Calculated properties

We ran r²SCAN+rVV10 on Rh3SeI7 (P3m1) and found that its occupation n_4d per Rh atom is 8.0, its DOS-weighted average of E − E_VBM over occupied Rh 4d states is -2.35 eV, its occupation n_4p per Se atom is 4.2, its DOS-weighted average of E − E_VBM over occupied Se 4p states is -3.05 eV, its occupation n_5p per I atom is 5.1 and its DOS-weighted average of E − E_VBM over occupied I 5p states is -2.69 eV.

When Cu2O7Sr2Y2 (Ima2, orthorhombic) is calculated with r²SCAN+U, the magnetic moment is 0.00 μB per atom.

We ran r²SCAN on Au3CaPt (Cmcm, orthorhombic) and found that its E_f is -0.52 eV per atom.

When Cl6CuFr2Y (Fm-3m, cubic) is calculated with r²SCAN+rVV10 shifted to the HSE06 gap, the direct absorption edge (α = 10 μm⁻¹) is 5.13 eV, the direct-transition absorption coefficient α(589 nm) is 0.00 per μm and the ideal solar cell efficiency for a 0.5 μm thick absorber with direct absorption only is 0.0 %.

We ran r²SCAN+rVV10 on C4H16Cl6N2Ti (Pnnm, orthorhombic) and found that its occupation n_2p per N atom is 3.5, its DOS-weighted average of E − E_VBM over occupied N 2p states is -6.96 eV, its occupation n_1s per H atom is 0.6, its DOS-weighted average of E − E_VBM over occupied H 1s states is -5.17 eV, its occupation n_3d per Ti atom is 2.2 and its DOS-weighted average of E − E_VBM over occupied Ti 3d states is -2.31 eV.

When FeLiNd2O6 (R-3, rhombohedral) is calculated with r²SCAN+U, the Fe–O nearest-neighbor distance is 1.84 Å, the Li–O nearest-neighbor distance is 2.01 Å and the Nd–O nearest-neighbor distance is 2.38 Å.

When C5H13Cl3N2Zn (P2_1, monoclinic) is calculated with r²SCAN+rVV10, the volume is 10.6 Å³/atom. Measurements on C5H13Cl3N2Zn (P21) find a volume of 11.21 Å³/atom (293 K, diffraction).

When RuTi2V2 (I4/mmm, tetragonal) is calculated with r²SCAN, the maximum integrated spin magnetization within an atomic sphere is 1.52 μ_B.